First-principles data

[r2SCAN] Ba2SrAl6Si2O16 (C2, monoclinic): density = 3.53 g/cm³, energy above competing phases = 51 meV/atom, cohesive energy = 6.29 eV/atom
[r2SCAN] Ti2Nb7Ag3Cd4 (P4/mmm, tetragonal): density = 8.62 g/cm³, energy above competing phases = 2 meV/atom, cohesive energy = 4.23 eV/atom, states at Fermi level = 0.78 per eV per atom
[strained cells' levels (r²SCAN, without spin-orbit coupling)] Li5SrMgBi2Sb (R3m, rhombohedral), temperature: 600, bands: hse06, carriers: electrons, doping: 19: electrons' deformation potential = 2.1 eV
[Eliashberg theory (on r²SCAN's linear response, with PBEsol's spin-orbit correction)] Ti4NbTe4 (I4/m), spin-orbit: if heavy: coherence length without defects in r2SCAN, with any correction for spin-orbit coupling = 515 nm, product of λ and the phonons' mean square energy in r2SCAN, with any correction for spin-orbit coupling = 162 meV²
[r2SCAN] BeAlB3O7 (P-43m, cubic), temperature: 300: lattice thermal conductivity in its best direction at 300 K by the Boltzmann equation in r2SCAN = 57.93 W/(m K), mean lattice thermal conductivity with one isotope of each element at 300 K by the Boltzmann equation in r2SCAN = 58.53 W/(m K), share of the heat-carrying phonons' scattering that is by four-phonon collisions at 300 K by the Boltzmann equation in r2SCAN = 1.1 %, free path beyond which half of the heat is carried at 300 K by the Boltzmann equation in r2SCAN = 200.0 nm, lattice thermal conductivity along a at 300 K by the Boltzmann equation in r2SCAN = 57.93 W/(m K), lattice thermal conductivity along b at 300 K by the Boltzmann equation in r2SCAN = 57.93 W/(m K)
[HSE06+D3] WTe2 (P63/mmc): static dielectric constant = 16
[PBE0] ZnFeO2 (P-4m2, tetragonal): volume = 12 Å³/atom
[r2SCAN] Li2BeF4 (010) surface (Cmcm, orthorhombic): surface energy = 0.4 J/m2
[r2SCAN] Ca6CBi2 (P-3m1, trigonal): bulk modulus = 31 GPa
[r2SCAN] SrCaIn4As4 (P-3m1), (10-10) surface: surface energy = 0.7 J/m2
[BSE on r²SCAN] TaOI2Br (C2/m, monoclinic): linear dichroism of the O K edge = 4.26 Mb, depth of the O K edge's first peak under the conduction band by the Bethe-Salpeter equation = 0.2 eV
[G0W0@r²SCAN] BaYInWO6 (R3m): theoretical least direct gap by G0W0, before the exciton = 3.13 eV
[r²SCAN+rVV10] LiVO3 (R-3): theoretical band gap = 3.0 eV [experimental value: LiVO3 (C2/c): band gap = 3.1 eV (powder, 295 K, diffuse reflectance)]
[isotropic Eliashberg theory in r²SCAN] Zr6PbTe (Pm-3, cubic): superconducting temperature by isotropic Eliashberg theory = 13.6 K
[r²SCAN+U] Ni(ClO4)2 (Pa-3, cubic): bulk modulus = 45 GPa
[r2SCAN] LiGe (I41/amd, tetragonal): formation energy = -0.3 eV/atom
[Boltzmann equation in r²SCAN+U] MnFeO2 (P-4m2), temperature: 300: mean width of the phonons, as a share of their frequency, in r2SCAN+U at 300 K = 2.4 %, share of the lattice thermal conductivity that is tunnelling between modes at 300 K by the Boltzmann equation in r2SCAN+U = 2.02 %
[perturbation theory (r²SCAN)] Se2S (P21/c, monoclinic), temperature: 900, bands: hse06, carriers: electrons, doping: 19: electronic permittivity, as AMSET was given it = 5.8
[r²SCAN+rVV10] NdSbSe (Pnma, orthorhombic) (remark: without LO-TO splitting): highest zone-center phonon = 201 cm-1
[HSE06] ScAlO3 (P-6m2): theoretical band gap = 5.6 eV
[a thermal average over PBEsol's bands (fitted to HSE06's, with spin-orbit coupling)] CuAlTe2 (Pmc21, orthorhombic), carriers: electrons: electrons' conductivity mass on HSE06's bands = 0.283 mₑ
[r2SCAN] LaCrO3 (121) surface (Pnma, orthorhombic): surface energy = 1.5 J/m2
[r2SCAN] Bi3TeO7 (C2221, orthorhombic): formation energy = -1.1 eV/atom
[r²SCAN+rVV10] K2Se5 (P212121, orthorhombic): volume = 29 Å³/atom
[r2SCAN] MgTi2Ta2N6 (C2): least plasma energy over polarisations = 3.58 eV, ratio of the second-greatest to the greatest of the three principal plasma energies = 0.90, share of sunlight that a flat surface absorbs = 58 %, transmittance of daylight through a film 200 nm thick = 2 %, plasmonic quality −ε1/ε2 at 555 nm = 0.00, reflectance at 555 nm = 26 %
[r²SCAN with the coupling to phonons] Li2BC (R3m), spin-orbit: if heavy: Sommerfeld coefficient γ in r2SCAN, with any correction for spin-orbit coupling = 1.67 mJ/(mol K²)
[DD-r²SCANH with spin-orbit coupling] LiHfRhSn (F-43m, cubic): theoretical band gap = 1.7 eV
[r2SCAN] Li2GeAs2 (Fdd2): electronic permittivity by r2SCAN = 9.39
[r²SCAN, with independent particles] NiAsTe (P213, cubic): film's extinction coefficient k at 365 nm = 3.41, film's refractive index n at 365 nm = 2.33
[HSE06] ZnGa2SnN4 (P-42m): theoretical least direct gap = 1.86 eV
[Boltzmann equation in r²SCAN+U] Sr3WO6 (Pnma), temperature: 300: mean lattice thermal conductivity in r2SCAN+U at 300 K = 1.39 W/(m K), lattice thermal conductivity in its worst direction at 300 K by the Boltzmann equation in r2SCAN+U = 1.35 W/(m K), ratio of the best direction's lattice thermal conductivity to the worst's at 300 K by the Boltzmann equation in r2SCAN+U = 1.08, mean width of the phonons, as a share of their frequency, in r2SCAN+U at 300 K = 3.9 %, share of the lattice thermal conductivity that is tunnelling between modes at 300 K by the Boltzmann equation in r2SCAN+U = 40.82 %
[r²SCAN+D4] TiSe5 (Fmm2, orthorhombic): share of sunlight that a flat surface absorbs = 52 %, plasmonic quality −ε1/ε2 at 633 nm = 0.15, reflectance at 633 nm = 50 %, contrast of the reflectance between polarisations at 633 nm = 36 points